Simulation summary

Formula & Symmetry & System & Method & Remark & Result & experiment \\
\hline
(010)-oriented orthorhombic Ta2O5 surface & Cmmm, orthorhombic & 13.1 Å film & PW91 & - & calculated smallest direct gap 1.917 eV & bulk Ta2O5 (Amm2): band gap 4.0 eV (powder, diffuse reflectance) \\
Si2CGe & I-42d & (110) surface, 8.8 Å film & LAK & - & E_vac − E_VBM 4.88 eV & - \\
trigonal TiSTe & P3m1, trigonal & ultrathin sheet, 3 layers & r2SCAN+D3(BJ) & - & cleavage energy Ecl 0.42 J m-2 & - \\
(001)-oriented tetragonal HfZrN2 surface & I41/amd, tetragonal & 4.5 Å film & vdW-DF-cx & doubtful: it includes the strain energy of another functional's geometry & surface formation energy 2.00 J m-2 & - \\
(001)-oriented cubic MnTe2 surface & Pa-3, cubic & 6.3 Å film & PET-OMat-S (machine-learned potential) & - & surface formation energy 0.35 J m-2 & - \\
orthorhombic Mg5ZnS6 & Cmmm, orthorhombic & neutral vacancy on the Mg sublattice (site 3 of 3), 24-atom cell & DFT-PBEsol & doubtful & net magnetic moment of the simulation cell (spin only) 0.369 μB; highest spin magnetic moment among all atomic sites 0.044 μB & - \\
calcite CaCO3 & R-3c, rhombohedral & - & DFT-PBEsol & - & static dielectric constant 8.7 & static permittivity 8.2 (calcite) \\
orthorhombic InAuAl2P4 & Pmm2, orthorhombic & neutral vacancy on the P sublattice (next to 2 Al and 2 Au), 32-atom cell & revPBE+D3(BJ) & - & density of electronic states g(E) within roughly 0.4 eV on either side of the Fermi level 0.251 states/eV per atom & - \\
(100)-oriented orthorhombic MnPBr surface & Pca21, orthorhombic & 11.7 Å film & DFT (LDA) & not the ground state & density of electronic states g(E) within roughly 0.2 eV on either side of the Fermi level 0.475 states/eV per atom; degree of spin polarisation around EF -57.07 %; highest spin magnetic moment among all atomic sites 3.984 μB & - \\
BSb & F-43m & - & DFT-PBE & - & calculated energy gap 0.75 eV & - \\
orthorhombic Nb2O5 & Pbam, orthorhombic & O-site N (site 3 of 3), 1 in 20 & DFT-PBE & - & net magnetic moment of the simulation cell (spin only) 1 μB; highest spin magnetic moment among all atomic sites 0.622 μB & - \\
monoclinic PbSbS2Br & C2/m, monoclinic & - & DFT (r2SCAN) & - & lattice parameter a 13.96 Å; b lattice parameter 4.036 Å; unit cell dimension c 10.32 Å; mass per unit volume 5.407 g/cm3; ⟨dNN⟩ 2.720 Å; angle between the a and c axes of the conventional cell 91.91 deg & - \\
(010)-oriented hexagonal TiMoSi2 surface & P-6m2, hexagonal & 8.8 Å film & DFT (LDA) & - & density of electronic states g(E) within roughly 0.2 eV on either side of the Fermi level 0.830 states/eV per atom & - \\
cubic FeCo & Pm-3m, cubic & - & DFT (r2SCAN) & - & highest spin magnetic moment among all atomic sites 2.986 μB & ordered moment 3.05 μB (ordered CsCl type, for Fe, approximate) \\
ZnHgTe2 & R3m & - & hybrid DFT (HSE06) & - & calculated energy gap 0.68 eV & - \\
Ge5Si & Imm2 & (100) surface, 6.1 Å film, hydrogen-capped & PBE0@PBE & - & calculated smallest direct gap 2.828 eV & - \\